Computed values

| formula | symmetry | system | measured | method | remark | result |
|---|---|---|---|---|---|---|
| barium yttrium tantalate (Ba2YTaO6) | P4/mmm | under uniaxial strain of +1% in the [110] direction | - | PBEsol | - | a 5.984 angstrom; c-axis lattice parameter 4.205 angstrom; mass per unit volume 7.065 g cm⁻³; mean distance to the closest neighbouring atom 2.210 angstrom; shortest center-to-vertex distance in the Y coordination polyhedron 2.102 angstrom; maximum first-shell bond length around yttrium 2.280 angstrom |
| BiTeCl | P63mc | - | - | LDA | - | V/N 31 Å3/atom |
| ordered Hf0.2Ti0.8N | Immm | pressure: 4 GPa | - | PBE | - | a 3.038 angstrom; cell parameter along the b axis 4.301 angstrom; c-axis lattice parameter 15.20 angstrom; mass per unit volume 7.357 g cm⁻³; mean distance to the closest neighbouring atom 2.122 angstrom |
| HfTa2NbC4 | P2/m | +4.5% shear strain between [010] and [001] | - | r2SCAN | doubtful: a label or description may not fit the structure that was computed | DOS within ~0.2 eV of EF 0.300 states/eV per atom; strain energy 16.01 meV per atom; tangential stress 9.903 GPa |
| orthorhombic GeS | Pnma | - | smallest direct gap = 1.59 eV (single crystal, 295 K, photoreflectance) | GW (G0W0@PBE) | - | calculated direct band gap 1.750 eV |
| KBiHf2Se6 | P4/mmm | - | - | r2SCAN | - | E_form -1.0 eV per atom |
| AgLi | P3m1 | +3% strain along [11-20], no Poisson relaxation | - | PBE | - | calculated energy gap 0.0 eV |
| NbNiO4 | P2/c | - | - | HSE06 | - | calculated energy gap 1.6 eV |
| MnS2 | Pnnm | - | MnS2 (Pa-3): ordered moment = 5 μB (for Mn, 4.2 K) | PBE | - | DOS within ~0.2 eV of EF 0.262 states/eV per atom; maximum spin magnetic moment on a single atom 1.086 μ_B |
| BN | Fm-3m | - | BN (F-43m): volume = 5.91 Å³/atom (diffraction) | rev-vdW-DF2 | - | V/N 5 Å3/atom |
| ScLu2AlO6 | R3 | - | - | PBE | - | CBM effective mass 0.66 m₀ |
| ordered Mg0.5Zn0.5O | Cm | - | - | r2SCAN | - | V/N 12 Å3/atom |
| t-tellurium | - | (10-10) in-plane biaxial strain of -0.5% | - | LDA | - | lowest zone-center optical phonon frequency (negative if imaginary) 79.23 cm⁻¹ |
| delafossite CuYO2 | R-3m | pressure: 1.5 GPa | CuYO2 (delafossite, R-3m) at ambient pressure: a = 3.533, c = 17.136 Å | r2SCAN | - | a 3.513 angstrom; c-axis lattice parameter 17.03 angstrom; mass per unit volume 5.049 g cm⁻³; mean distance to the closest neighbouring atom 1.927 angstrom; ⟨d⟩ from the Y site to its 6 NNs 2.273 angstrom |
| YSc2N3 | Immm | +1% uniaxial strain along [100] | - | r2SCAN | - | V/N 13 Å3/atom |
| cubic zinc telluride | - | - | bulk modulus = 50.9 GPa | PBEsol | doubtful | bulk modulus B0 54 GPa |
| Ni2MnHg | Fm-3m | - | - | PBE | - | DOS within ~0.2 eV of EF 0.665 states/eV per atom; average Fermi velocity 4.295 10⁵ m/s; electron spin polarization in an energy window around EF -37.85 %; maximum spin magnetic moment on a single atom 3.618 μ_B |
| titanium orthosilicate (TiSiO4) | Cmmm | - | - | GW (G0W0@PBE) | - | calculated energy gap 2.8 eV |
| MgAl2ZrO6 | P4/mmm | - | - | PBEsol | - | E_form -2.8 eV per atom |
| VNbLi2O6 | R3 | - | - | SevenNet-l3i5 (machine-learned potential) | - | V/N 11 Å3/atom |
| SnHfO4 | Cmmm | +1.6% biaxial strain parallel to (100), zero out-of-plane strain | - | PBE | - | calculated energy gap 1.9 eV |
| Cr2SbTe | P-6m2 | (0001) in-plane biaxial strain of +2.4% | - | LDA | - | DOS within ~0.2 eV of EF 0.658 states/eV per atom; average Fermi velocity 3.354 10⁵ m/s; electron spin polarization in an energy window around EF 37.71 %; maximum spin magnetic moment on a single atom 3.190 μ_B |
| Si2CGe | Cm | +2.4% shear deformation between [010] and [001] | - | PET-OMAD-S (machine-learned potential) | - | strain energy 2.343 meV per atom; tangential stress 2.073 GPa |
| AlTi4ScN2 | P-6m2 | - | - | PBEsol | - | electronic DOS g(EF) 0.743 states/eV per atom |
| cotunnite (plumbous chloride) | - | (010) in-plane biaxial strain of +1.5% | - | LDA | doubtful | mh* (harmonic average over directions) 2.063 m₀ |
| niobium monoarsenide (NbAs) | I41md | - | volume = 17.39 Å³/atom (diffraction) | LDA | - | V/N 17 Å3/atom |
| Ni | Fm-3m | started as Fmmm | density = 8.9 g/cm³ (cubic, 293 K), a = 3.524 Å (face-centered cubic, 300 K) | PBE | - | mass per unit volume 8.950 g cm⁻³; mean distance to the closest neighbouring atom 2.488 angstrom; a 3.518 angstrom; minimum distance from Ni to any other atom 2.488 angstrom |
| SiCN2H5BrCl2 | Pmm2 | pressure: 2 GPa | - | r2SCAN | - | calculated direct band gap 1.062 eV |
| ordered In0.5Al0.5P | P-4m2 | using the GaAlP2 cell parameters | - | PBEsol | - | bulk modulus B0 121 GPa |
| lanthanum pyrosilicate (La2Si2O7) | Cmc21 | using the La2Ti2O7 cell parameters | - | PBEsol | - | mean distance to the closest neighbouring atom 1.865 angstrom; mean distance between the Si site and its first-shell neighbors 1.883 angstrom |
| ordered Mg0.375Zn0.625O | P3m1 | ordering with P3m1 symmetry, 38% of pairs unlike | - | PBE+D3(BJ) | - | calculated energy gap 1.5 eV |
| ordered InP0.4As0.6 | R3m | - | - | SevenNet-0 (machine-learned potential) | - | E_form -0.2 eV per atom |